VFe₃N₄ [P4̄3m]; PBEsol; calculated VBM–CBM gap 0.00 eV
B₂O₃ [R3]; HSE06; calculated VBM–CBM gap 8.21 eV; vs measured: B2O3 (α, hexagonal, P3121): band gap 9.0 eV
Ni₆Y₃N [Pm]; r2SCAN; calculated VBM–CBM gap 0.00 eV
normal spinel Al₂MgO₄; HSE06; calculated VBM–CBM gap 7.18 eV
Sb2B3N3Te2Br2 [P321]; r2SCAN+rVV10; calculated VBM–CBM gap 0.83 eV
NdPd3H4 [P-421m]; HSE06+D3 (remark: 4f levels left out); calculated VBM–CBM gap 0.30 eV
Ra6Bi2O11 [C2/c]; HSE06; calculated VBM–CBM gap 2.86 eV
Rb₆As₂TeSe₃S₄ [P1̄]; HSE06; calculated VBM–CBM gap 2.47 eV
Sn₆PbGeS₈ [Pm]; HSE06; calculated VBM–CBM gap 1.23 eV
ReCs₃F₈ [I4/mmm]; HSE06; calculated VBM–CBM gap 3.79 eV
KSbS₂ [C2/c]; DD-RSH-CAM with spin-orbit coupling; calculated VBM–CBM gap 2.64 eV; vs measured: band gap 1.67 eV (polycrystal, 300 K, database entry flagged as not calculated)
Cu₂WBa [Pmmn]; r2SCAN; calculated VBM–CBM gap 0.00 eV
Sr₄S₃ [R3̄m]; r2SCAN; calculated VBM–CBM gap 0.00 eV
OsW [Pm3̄m]; r2SCAN; calculated VBM–CBM gap 0.00 eV; vs measured: OsW (phase not stated): band gap 0 eV (a metal, no gap)
cubic antiperovskite AlLa₃N; r2SCAN; calculated VBM–CBM gap 0.00 eV
HfPd₂O₅ [P2/m]; r2SCAN; calculated VBM–CBM gap 0.24 eV
VZrGe₂ [P2₁/m]; r2SCAN; calculated VBM–CBM gap 0.00 eV
In3AsS6 [R-3]; r2SCAN+rVV10; calculated VBM–CBM gap 1.02 eV
LuMn4C4 [I4/m]; r2SCAN; calculated VBM–CBM gap 0.00 eV
V₄HfO₆ [Pnma]; HSE06; calculated VBM–CBM gap 3.39 eV
Al₂NbTi₂ [R3̄m]; r2SCAN; calculated VBM–CBM gap 0.00 eV
Ga₂TiMgLi₄ [P4̄m2]; PBEsol; calculated VBM–CBM gap 0.00 eV
Al₂BeSiP₄ [I4̄]; r2SCAN; calculated VBM–CBM gap 1.60 eV
RuScPb₂O₆ [C2/m]; HSE06; calculated VBM–CBM gap 1.35 eV